First-principles data

When PbBiO2Cl (Cmcm) is measured, the volume is 19.49 Å³/atom (diffraction). We ran r2SCAN on PbBiO2Cl (P4/mmm) and found that its volume is 19.6 Å³/atom.

When NaAg2PS4 (No. 121) is calculated with r2SCAN, the volume is 22.5 Å³/atom.

When Ba3Sr2Ge3 (No. 46) is calculated with PBE, the volume is 36.4 Å³/atom.

We ran r²SCAN+rVV10 on K2WCl6 (I4/mmm) and found that its volume is 25.8 Å³/atom.

We ran r2SCAN on Li4MgSb2 (No. 166) and found that its volume is 20.1 Å³/atom.

We ran HSE06 on BeIn2O4 (No. 139) and found that its volume is 9.6 Å³/atom.

We ran r²SCAN+rVV10 on Tl4SiS4 (No. 9) and found that its volume is 26.9 Å³/atom.

When TiRh2As (No. 225) is calculated with PBEsol, the volume is 14.3 Å³/atom.

When ScNbS4 (No. 3) is calculated with r2SCAN, the volume is 22.4 Å³/atom.

We ran HSE06+D3 on KBaBi (Pnma) and found that its volume is 39.7 Å³/atom.

When lanthanum sulfide bromide (No. 62) is calculated with r2SCAN, the volume is 26.7 Å³/atom.

We ran r2SCAN on TlBa2TeO6 (I4/m) and found that its volume is 15.7 Å³/atom.

When TlAgZrTe3 (Cmc21) is calculated with r2SCAN, the volume is 30.4 Å³/atom.

We ran r²SCAN+rVV10 on Mg3SbBr3 (No. 221) and found that its volume is 25.7 Å³/atom.

We ran r2SCAN on ThRhSb (No. 186) and found that its volume is 25.4 Å³/atom.

When YbGaSn (P63/mmc) is calculated with r2SCAN, the volume is 24.5 Å³/atom.

When Cs2GeBr2F4 (No. 139) is calculated with r²SCAN+rVV10, the volume is 23.5 Å³/atom.

When antiperovskite Ti3AlN is calculated with r2SCAN, the volume is 13.9 Å³/atom.

When Ta2MoS6 (P3m1) is calculated with rev-vdW-DF2, the volume is 18.8 Å³/atom.

As measured, NaCl (Fm-3m) has a volume of 22.42 Å³/atom (295 K, diffraction). We ran r2SCAN on rock-salt NaCl (No. 225) and found that its volume is 22.2 Å³/atom.

When Sr2ScO3F (No. 107) is calculated with r2SCAN, the volume is 14.9 Å³/atom.

Experimentally, ErSi (Cmcm) has a volume of 20.52 Å³/atom (diffraction). When ErSi (Cmcm) is calculated with r2SCAN, the volume is 20.8 Å³/atom.

We ran r²SCAN+rVV10 on BaIn4 (No. 139) and found that its volume is 29.6 Å³/atom.

When LiHg2Tl (Fm-3m) is calculated with r2SCAN, the volume is 23.8 Å³/atom.

When ordered GeBr0.5Cl1.5 (No. 156) is calculated with optB86b-vdW, the volume is 27.0 Å³/atom.

We ran PBEsol on Tb2Cd3Si3O12 (No. 230) and found that its volume is 12.2 Å³/atom.

Experimentally, Tl2BeF4 (Pnma) has a volume of 16.67 Å³/atom (150 K, diffraction). We ran vdW-DF-cx on thallium fluoroberyllate (No. 143) and found that its volume is 17.9 Å³/atom.

When LiNb2Se4 (No. 164) is calculated with r²SCAN+D4, the volume is 19.8 Å³/atom.

When lutetium dodecaboride (No. 225) is calculated with r2SCAN, the volume is 7.9 Å³/atom.

We ran r²SCAN+rVV10 on Zn(NH3)CN2 (No. 33) and found that its volume is 10.8 Å³/atom.

In experiments on K2SiF6 (Fm-3m), the volume is 14.99 Å³/atom (diffraction). When cubic potassium fluorosilicate (No. 225) is calculated with r2SCAN, the volume is 14.5 Å³/atom.

When Ca3N2H4 (No. 166) is calculated with r²SCAN+rVV10, the volume is 11.7 Å³/atom.